Computed values

wurtzite magnesium telluride (based on the r²SCAN-rVV10 crystal structure) was studied in hybrid DFT (HSE06), where its calculated direct band gap equals 3.38 eV. Experiment gives it a band gap of 3.49 eV (β, wurtzite, direct).
β-gallium sesquioxide was studied in B3LYP, where its calculated direct band gap equals 4.24 eV. As measured, it has a smallest direct gap of 4.9 eV (β, ARPES).
CrOCl [Pmmn] was studied in r2SCAN+U+rVV10, where its calculated direct band gap equals 2.04 eV. Experiment gives it a band gap of 3.2 eV.
barium manganese tetrafluoride [Cmc21, no. 36] was studied in DFT (r2SCAN), where its calculated direct band gap equals 3.45 eV.
dimercury sulfate [P2/c, no. 13] was studied in r2SCAN+D3, where its calculated direct band gap equals 3.23 eV.
barium chromate(V) [R-3m, no. 166] was studied in r2SCAN0, where its calculated direct band gap equals 3.31 eV.
InYBa2Te5 [Cmc21, no. 36] (based on the r²SCAN-rVV10 crystal structure) was studied in an optimally tuned hybrid with spin-orbit coupling, where its calculated direct band gap equals 1.63 eV. Measurements on it find a band gap of 1.36 eV (powder, diffuse reflectance).
Within r2SCAN0, dolomite (calcium magnesium dicarbonate) is found to have a calculated direct band gap of 9.03 eV.